Calculated properties

With HSE06, we obtain for cubic Na₃SbTe₃ [P2₁3, No. 198] a calculated smallest valence-to-conduction band separation at the same k-point of 2.12 eV.
With r2SCAN, we obtain for orthorhombic Tc₂CoRu [Cmcm, No. 63] an elastic shear modulus of 185 GPa and a Young modulus of 466 GPa.
Calculations on Fe6CoGe [R-3m] with r2SCAN yield a volume of 11.8 Å3/atom.
With r2SCAN, we obtain for KRu4Rh4Ga6Bi2 [P4/mmm] an elastic shear modulus of 41 GPa and a Young modulus of 102 GPa.
Calculations on orthorhombic Sr₂SnO₄(101) surface [Pbam, No. 55] with r2SCAN yield a surface energy σ of 0.81 J m-2.
With r2SCAN, we obtain for Ti2Mo2Tc2Al [R-3m] an elastic shear modulus of 75 GPa and a Young modulus of 198 GPa.
With the study of doping limits (r2SCAN, against HSE06's band edges), we obtain for tetragonal ordered Sn₀.₅Si₀.₅Se₂ [I-4, No. 82] a Fermi-level limit for hole doping, measured upward from the top of the valence band of 0.11 eV, an n-type Fermi-level pinning position below the conduction band edge of 0.15 eV and a higher of the two doping limits, each measured into the gap from its band edge of 0.15 eV.
With r2SCAN, we obtain for hexagonal PdAuRe₂N₄ [P-6m2, No. 187] a formation enthalpy of -0.10 eV per atom.
Calculations on H in an interstitial position (Hᵢ) in tetragonal ordered BeSn₀.₅Si₀.₅P₂ [I-4, No. 82] with r2SCAN yield a relaxation volume of one H interstitial of 7.6 Å^3 and a net cell magnetic moment change ΔM for one added H atom of 0.00 μ_B.
With HSE06, we obtain for CuV2O6 [P-1] (remark: the magnetic order is undecided) a largest site-resolved magnetic moment of 0.76 μ_B and a magnetization of 0.10 T. In experiments on it, the ordered moment is 0.7 μB (triclinic, for Cu, 0 K, powder neutron diffraction with NMR extrapolation).
With r2SCAN+rVV10, we obtain for tetragonal KPtSe₂ [I4/mmm, No. 139] (remark: the magnetic order is undecided) a net magnetic moment μ of 0.12 μ_B/atom.
Calculations on tetragonal CsBa₃(CN₂)(N₃)F₄ [P-42m, No. 111] with r2SCAN+rVV10 yield a formation enthalpy of -2.15 eV per atom.